Simulation summary

PET-OMat-S (machine-learned potential) gives Ga₅Cu₃Ru in #119 a V/N of 16.1 A^3/atom.
r2SCAN meta-GGA gives ScSrS₂ in #166 a V/N of 21.8 A^3/atom.
DFT (PBEsol) gives RhHfP in #62 (-1.5% (001) biaxial strain) a V/N of 14.4 A^3/atom.
r2SCAN meta-GGA gives Pt₃Nb in #139 (-1.2% (001) biaxial strain) a V/N of 15.5 A^3/atom. Experimentally, unstrained Pt3Nb (P21/m) has a volume of 15.35 Å³/atom (diffraction).